DFT results

When Ti2NbTa2C5 in No. 160 (-1.5% biaxial strain in the (0001) plane, other dimensions held) is calculated with PET-MAD-S 1.6 (machine-learned potential), the E(ε) − E(0) is 8.980 meV atom⁻¹ and the mean biaxial stress (tension positive) is -9.155 GPa.
When ordered W0.5Mo0.5O3 in No. 123 (P4/mmm order with 33% unlike pairs) is calculated with r2SCAN+rVV10 (remark: doubtful: it includes the strain energy of another functional's geometry), the relative energy E_rel (reference: Fm-3m ordering) is -0.957 meV atom⁻¹.
When CdIn2GeO6 in No. 187 (on the lattice of ZnIn2GeO6) is calculated with LDA, the density of states within about 0.2 eV of the Fermi energy is 0.090 states/eV per atom.
Experiment gives unstrained SrAu5 (P6/mmm) a volume of 21.10 Å³/atom (diffraction). When SrAu5 in No. 191 (+0.75% uniaxial strain along [0001]) is calculated with PBE, the atomic volume is 21.9 Å^3/atom.
When Pb2ZrSnO6 in No. 99 is calculated with MACE-MPA-0 (machine-learned potential), the atomic volume is 14.8 Å^3/atom.
When Cd7SeSTe5 in No. 8 is calculated with PET-MAD-S 1.6 (machine-learned potential), the compression modulus is 41 GPa.
When Al2NP in No. 156 is calculated with r2SCAN, the lowest optical phonon frequency at Γ (imaginary shown as negative) is 158.7 cm⁻¹.
When SnGe2Sb2S6 in No. 160 is calculated with rSCAN, the theoretical electronic band gap is 0.00 eV.
We ran r2SCAN on orthorhombic perovskite NaZnF3 (+3% biaxial strain in the (001) plane) and found that its electron effective mass m* is 0.50 m₀.
When ScAlO3 in R32 (at 2 GPa) is calculated with revPBE (remark: doubtful), the electron effective mass m* is 1.92 m₀.
We ran HSE06@PBE on Cd5ZnSSe5 in No. 8 and found that its theoretical electronic band gap is 1.46 eV.
Experiment gives Sc2O3 (Ia-3) a volume of 11.96 Å³/atom (diffraction). We ran WC on Sc2O3 in No. 12 and found that its atomic volume is 11.9 Å^3/atom.
We ran RPBE on Fe3CoB4 in No. 6 (+3% uniaxial strain along [010], other dimensions held) and found that its density of states within about 0.2 eV of the Fermi energy is 0.700 states/eV per atom, its near-EF spin polarization is -64.94 % and its maximum spin magnetic moment on a single atom is 1.403 μB.
In experiments on unstrained SiC (cubic, F-43m), the smallest direct gap is 6.0 eV (300 K). When 3C-SiC in No. 216 (+3% biaxial strain in the (111) plane) is calculated with PBE0@PBE, the theoretical smallest direct gap is 6.075 eV.
We ran PBE on CdZnSeTe in No. 160 and found that its atomic volume is 29.4 Å^3/atom.
We ran PBE on WGeSi in No. 107 (-2% biaxial strain in the (001) plane) and found that its lattice constant a is 3.221 Å, its c-axis length is 8.163 Å, its density ρ is 11.16 g/cm^3, its average nearest-neighbor distance ⟨dNN⟩ is 2.633 Å, its min. Ge–1NN distance is 2.668 Å and its longest Ge–X distance (X = first-shell neighbor) is 2.691 Å.